Simulation summary

Ge5Si4C (Imm2) by GFN1-xTB (tight binding) -> volume 20.6 Å3/atom
Fr8Pd4SbAs3 (Imm2, No. 44) by r²SCAN -> volume 39.9 Å3/atom
Ir5InAl4 (P4/mmm) by DFT-LDA -> volume 13.8 Å3/atom
CdHg2SSe2 (Imm2) by Stillinger-Weber (force field) -> volume 27.0 Å3/atom
Mg4Te2I3Br (Cm) by r2SCAN+D3(BJ) -> volume 30.1 Å3/atom
ordered Hf0.25Ti0.75O2 (P422, No. 89) by HSE -> volume 9.8 Å3/atom
TiOsFeAl (F-43m, No. 216), biaxial ε∥ = +1.2%, (001) plane by OFR2 -> volume 13.3 Å3/atom
Ti4SnS10 (C2/m), +2.4% biaxial strain in the (001) plane by r2SCAN+D3(BJ) -> volume 20.7 Å3/atom
Nb2WMoSe8 (Pmm2, No. 25), +1.5% [100] uniaxial strain by rev-vdW-DF2 -> volume 21.4 Å3/atom
BaZnGe2O6 (R-3, No. 148) by rigid-ion Morse (force field) -> volume 14.4 Å3/atom
laitakarite (Bi4Se3) by r2SCAN+D4+SOC -> volume 30.9 Å3/atom [observed: volume = 30.08 Å³/atom (diffraction)]
rock salt NbC (Fm-3m, No. 225), biaxial ε∥ = +0.8%, (110) plane by GGA-PBEsol -> volume 11.1 Å3/atom [observed: unstrained NbC (Fm-3m): volume = 11.16 Å³/atom (diffraction)]
MoPO5 (C2/c, No. 15), P = 4 GPa by GGA-PBEsol -> volume 11.6 Å3/atom [observed: MoPO5 (Cc) at ambient pressure: volume = 12.23 Å³/atom (300 K, diffraction)]
n = 2 Ruddlesden–Popper Sr3Ti2O7, biaxial ε∥ = -0.75%, (100) plane by r²SCAN -> volume 12.8 Å3/atom [observed: unstrained Sr3Ti2O7 (I4/mmm): volume = 12.92 Å³/atom (diffraction)]
Ni4Ru3Al (Pmmm), -0.75% biaxial strain in the (001) plane by r²SCAN -> volume 11.9 Å3/atom
MnAu3Mg (P21/m) by HSE -> volume 17.4 Å3/atom
Si (P4_2/mnm, No. 136) by r²SCAN -> volume 22.9 Å3/atom [observed: Si (Fd-3m): volume = 20.02 Å³/atom (300 K, diffraction)]
Ti3IrNi3Si5 (R3m, No. 160), biaxial ε∥ = +1%, (0001) plane by GGA-PBEsol -> volume 14.7 Å3/atom
ScO2 (C2/m, No. 12), biaxial ε∥ = +1.2%, (001) plane by r²SCAN -> volume 10.7 Å3/atom
AgCuPS4 (I-4), -1.5% biaxial strain in the (001) plane by MACE-MPA-0 (machine-learned potential) -> volume 21.9 Å3/atom
MgCdCo2Ni2In2 (P-4m2, No. 115), P = 8 GPa by GGA-PBEsol -> volume 13.5 Å3/atom
NiGe2 (C2/m, No. 12) by SG4 -> volume 14.7 Å3/atom
SnCN2 (R-3m) by GGA-PBEsol -> volume 15.8 Å3/atom
Co2Pt2Ni3 (Cm, No. 8) by SevenNet-l3i5 (machine-learned potential) -> volume 12.2 Å3/atom
Y2GeCl2 (R-3m, No. 166) by rev-vdW-DF2 -> volume 26.1 Å3/atom
Zn3N2 (R-3c, No. 167) by GGA-PBEsol -> volume 11.1 Å3/atom
Sn3S (Pmm2), +2% biaxial strain in the (001) plane by GGA-PBEsol -> volume 26.6 Å3/atom
La3CuSnS7 (P63) by SevenNet-0 (machine-learned potential) -> volume 23.7 Å3/atom
CF4 (C2/c, No. 15), P = 4 GPa by DFT-LDA -> volume 9.4 Å3/atom [observed: CF4 (C2/c) at ambient pressure: volume = 13.32 Å³/atom (diffraction)]
Ti5Ta4Co (P4/mmm) by PET-OMat-S (machine-learned potential) -> volume 16.8 Å3/atom
NbRu5Al4 (P4/mmm, No. 123), P = 6 GPa by PET-OMAD-S (machine-learned potential) -> volume 13.3 Å3/atom
AlW4Mo5 (P4/mmm, No. 123) by r²SCAN -> volume 15.7 Å3/atom